Simulation summary

At the GGA-PBEsol level, rhombohedral CdInAlO4 (space group R3m, #160) shows a lowest ω_opt(Γ) (< 0 if imaginary) of 68.10 cm-1.
At the GGA-PBE level, a scandium-for-tin substitution in rhombohedral CdSnSb2 (space group R3m, #160) (1/7 substitution) shows a density of states within about 0.4 eV of the Fermi energy of 0.274 states/eV per atom.
At the GLLB-SC level, a free-standing 2D crystal of alpha-germanium monosulfide (3-layer stack) shows a theoretical Eg (direct) of 2.396 eV. Experimentally, bulk GeS (Pnma) has a smallest direct gap of 1.59 eV (single crystal, 295 K, photoreflectance).
According to HSEsol, rock-salt europium monoxide has a largest local magnetic moment (spin contribution) of 6.710 Bohr magnetons. As measured, EuO (Fm-3m) has an ordered moment of 6.9 μB (rock salt, for Eu).
According to GGA-PBE, monoclinic Ga6P5As (space group C2, #5) has an enthalpy of formation of -0.4 eV/atom.
According to DFT-LDA, Pt substituting for Ni in NiSi (space group Pmmn) (1 in 16) (remark: doubtful: it includes the strain energy of another functional's geometry) has a substitution energy of 0.2 eV.
According to DFT-LDA, the (001) surface plane of CrB-type calcium monosilicide (t_film = 13.5 Å) has a density of states within about 0.2 eV of the Fermi energy of 0.254 states/eV per atom.
According to WC, the (11-20) surface plane of rhombohedral ordered Ga0.125Al0.875 (space group R-3m, #166) (t_film = 6.9 Å) has an E_vac − EF of 3.9 eV.
At the MACE-MPA-0 (machine-learned potential) level, orthorhombic CoNiGeSi (space group Pmc21, #26) shows a lowest ω_opt(Γ) (< 0 if imaginary) of 130.4 cm-1.
At the GGA-PBEsol level, a (100)-oriented slab of SrAl4 (t ≈ 9 Å, outermost Sr atoms replaced with Ba) shows a mean NN distance of 2.792 angstrom, a thickness t measured between outermost atomic centres of 6.975 angstrom and a nearest-neighbor distance between a substituted site and the rest of the film of 3.490 angstrom.
According to GGA-PBE, B1 lutetium monoselenide (remark: doubtful: it includes the strain energy of another functional's geometry) has an enthalpy of formation of -1.5 eV/atom.
At the PBE+D3(BJ) level, monoclinic MoReSe4 (space group Cm, #8) shows a lattice constant a of 12.91 angstrom, a b lattice parameter of 3.228 angstrom, a lattice parameter c of 5.677 angstrom, a D_calc of 8.498 g/cc, a mean NN distance of 2.510 angstrom and an angle between the a and c axes of the conventional cell of 98.75 degrees.